formula; symmetry; case; theory; computed band gap [eV]; experimental value
LiGa2; #191; -; PBE+D3(BJ); 0.00; -
InBN2; #160; -; GGA-PBE; 0.88; -
KGaCuAs2; P-4m2; -; PBEsol+SOC; 0.00; -
cubic SrTiO3; Pm-3m; +2.4% biaxial strain in the (001) plane; HSE; 3.00; unstrained SrTiO3 (Pm-3m): band gap = 3.2 eV (powder, photoelectrochemical photocurrent spectrum)
ordered Sn0.3Si0.2Ge0.5; #160; +1.6% [0001] uniaxial strain; r²SCAN; 0.00; -
ordered SnReS3.5Se0.5; #156; under biaxial strain of -1% in the (0001) plane; vdW-DF-C09; 0.00; -
MgZn5O6; #8; under biaxial strain of -1.5% in the (001) plane; GGA-PBE; 1.07; -
TiSn3S8; -; 2D form, with the lattice vectors of ZrSn3S8; GGA-PBE; 0.60; -